Simulation summary

Task: estimate the Stillinger-Weber (force field) result for S₂SeTe₃Zn₆ in P3m1, #156.
Answer: mean atomic volume 25 Å^3/atom

Q: What does MACE-MPA-0 (machine-learned potential) give for GeMg₆O₈ in Fm-3m, #225 (+0.8% biaxial strain in the (001) plane)?
A: The mean atomic volume is 10 Å^3/atom.

Q: What does PET-OMAD-S (machine-learned potential) give for Br₆SbSnTl in P312, #149 (-3.6% biaxial strain in the (0001) plane)?
A: The mean atomic volume is 36 Å^3/atom.

Task: estimate the r²SCAN result for B₂CoMn in Pmc2₁, #26 (at 6 GPa).
Answer: mean atomic volume 8 Å^3/atom

Q: What does r²SCAN give for Pb₃Se₄Sn in C2/m, #12 (at 1 GPa)?
A: The mean atomic volume is 28 Å^3/atom.

Q: What does GGA-PBEsol give for alpha-BW (+1% biaxial strain in the (110) plane)?
A: The mean atomic volume is 10 Å^3/atom.
Measurements on unstrained BW (I41/amd) find a volume of 10.27 Å³/atom (diffraction).

Task: estimate the GGA-PBEsol result for MgSnGeO5 in C2/c.
Answer: mean atomic volume 12 Å^3/atom

Task: estimate the SOGGA result for Ag2CdGeSe3Te in Cm (+1% uniaxial strain along [100]).
Answer: mean atomic volume 27 Å^3/atom

Task: estimate the HSE06+D3 result for Al₃F₄S₄Sc in P3m1, #156.
Answer: mean atomic volume 21 Å^3/atom

Task: estimate the HSE result for Pb₄SSe₂Te in F222, #22 (+3% biaxial strain in the (110) plane).
Answer: mean atomic volume 31 Å^3/atom

Q: What does GGA-PBEsol give for Mn₄N in Pm-3m, #221 (+1.6% uniaxial strain along [111]) (remark: doubtful)?
A: The mean atomic volume is 10 Å^3/atom.
Measurements on unstrained Mn4N (Pm-3m) find a volume of 11.57 Å³/atom (diffraction).

Task: estimate the r²SCAN result for FeInSc₃ in Pm-3m, #221.
Answer: mean atomic volume 22 Å^3/atom

Q: What does GGA-PBEsol give for Al₂Ir in Fm-3m, #225?
A: The mean atomic volume is 17 Å^3/atom.

Q: What does WC give for AlBiO₃ in R-3c, #167?
A: The mean atomic volume is 11 Å^3/atom.

Q: What does MACE-MPA-0 (machine-learned potential) give for Mg2SiSe4 in P-3m1?
A: The mean atomic volume is 24 Å^3/atom.

Q: What does HSE give for In₂Ir in Fddd, #70 (-1.5% biaxial strain in the (001) plane)?
A: The mean atomic volume is 20 Å^3/atom.

Task: estimate the DFT-LDA result for RbScTe₂ in R-3m, #166.
Answer: mean atomic volume 32 Å^3/atom

Task: estimate the r²SCAN+D3(BJ) result for C₂H₆Hg in P2₁/c, #14.
Answer: mean atomic volume 10 Å^3/atom

Task: estimate the GGA-PBEsol result for Sr2Pd3CuBi4 in P-4m2 (-0.8% uniaxial strain along [100]).
Answer: mean atomic volume 25 Å^3/atom

Task: estimate the HSE result for La₃Pd₄Zn₄ in Immm, #71.
Answer: mean atomic volume 21 Å^3/atom

Task: estimate the GGA-PBEsol result for Cu₂EuSi₂ in I4/mmm, #139.
Answer: mean atomic volume 16 Å^3/atom

Q: What does GGA-PBEsol give for CoS₅U₂ in C2/c, #15?
A: The mean atomic volume is 17 Å^3/atom.

Task: estimate the HSE result for Cd₆MgS₈Zn in P-42m, #111 (at 1 GPa).
Answer: mean atomic volume 24 Å^3/atom

Q: What does r²SCAN+D3(BJ) give for MoReTe₄ in P2₁/m, #11?
A: The mean atomic volume is 26 Å^3/atom.

Q: What does GAM give for ordered LaP₀.₂Sb₀.₈ in I4/mmm, #139 (+3.6% biaxial strain in the (001) plane)?
A: The mean atomic volume is 37 Å^3/atom.

Task: estimate the OFR2 result for MgLaNO in Pca21.
Answer: mean atomic volume 15 Å^3/atom

Q: What does MACE-MPA-0 (machine-learned potential) give for B₄CrMnNb₄ in P4/m, #83?
A: The mean atomic volume is 11 Å^3/atom.

Q: What does PET-OMat-S (machine-learned potential) give for GeSiY in P6/mmm, #191?
A: The mean atomic volume is 21 Å^3/atom.

Task: estimate the HSE result for AsB₅P₂Sb₂ in R3m, #160 (R3m order with 25% unlike pairs).
Answer: mean atomic volume 14 Å^3/atom

Task: estimate the BEEF-vdW result for BrNiO in Pmmn, #59.
Answer: mean atomic volume 18 Å^3/atom

Q: What does GGA-PBEsol give for Zr2Ni12Si7 in P-3 (-1.2% biaxial strain in the (11-20) plane)?
A: The mean atomic volume is 12 Å^3/atom.

Task: estimate the GGA-PBEsol result for InMn₂O₇Y in Imma, #74.
Answer: mean atomic volume 11 Å^3/atom